Calculated properties

GGA-PBE predicts that Mo3Ru5 in #25 (under biaxial strain of +1.5% in the (001) plane) has a computed band gap of 0.00 eV.
SevenNet-0 (machine-learned potential) gives InAlS3 in P63/mmc a lowest optical phonon frequency at Γ (imaginary shown as negative) of 50.10 cm^-1.
vdW-DF-C09 gives InGaSbCl in P3m1 (at 3 GPa) an average DOS within approximately ±0.2 eV of the Fermi level of 0.342 states/eV per atom.
r²SCAN predicts that Ba2HgH6 in #139 has a directional harmonic mean hole mass ⟨1/mh*⟩⁻¹ of 0.273 m₀.
revPBE gives Cu2Se in Cmcm (on the lattice of Cu2S) an average DOS within approximately ±0.2 eV of the Fermi level of 0.070 states/eV per atom.
GGA-PBEsol gives sodium in #229 (remark: doubtful) a cell length a of 4.171 Å, a mean nearest-neighbour (NN) spacing of 3.612 Å and a d_min(Na–any atom) of 3.612 Å. Measurements on it find a = 4.225 Å (bcc, at low temperature).
PBE+D3(BJ) gives Sn3S5Se in #156 (+2% axial strain in the [11-20] direction) a mean atomic volume of 23.2 Å³/atom.
PET-OMat-S (machine-learned potential) gives rock-salt NbC in Fm-3m (-0.8% biaxial strain in the (001) plane) (remark: without LO-TO splitting) a highest Γ-point phonon frequency of 505 cm^-1. In experiments on unstrained NbC (Fm-3m), the zone-centre TO phonon is 17 THz (zone-centre optical mode, TO and LO not distinguished).
GGA-PBE predicts that NiCoIn in #194 (external pressure of 16 GPa) (remark: doubtful) has a maximum spin magnetic moment on a single atom of 0.131 μ_B.
PBE+U gives TiVO4 in #11 (under biaxial strain of -1.5% in the (100) plane) (remark: doubtful) a directional harmonic mean hole mass ⟨1/mh*⟩⁻¹ of 4.410 m₀.
PW91 predicts that C14 TiZn2 in P63/mmc (remark: doubtful) has an average DOS within approximately ±0.4 eV of the Fermi level of 1.104 states/eV per atom.
PET-MAD-S 1.6 (machine-learned potential) predicts that In2GaAsSb2 in #12 (C2 ordering, 50% unlike pairs) has a ΔEf of -0.02 eV per atom.
GGA-PBEsol gives PtPdNi2 in C2/m a magnetization M of 0.51 μ_B/atom.
GGA-PBE gives Na4PNI2 in P3m1 a mean atomic volume of 26.9 Å³/atom.
RPBE predicts that iron in #225 (remark: doubtful) has a mean atomic volume of 10.5 Å³/atom. Experimentally, Fe (Im-3m) has a volume of 11.84 Å³/atom (diffraction).
r²SCAN predicts that Ca4HfN4 in #2 (under biaxial strain of -2% in the (100) plane) has an energy relative to the unstrained structure of 7.348 meV per atom and a mean in-plane normal stress in the tension-positive convention of -3.329 GPa.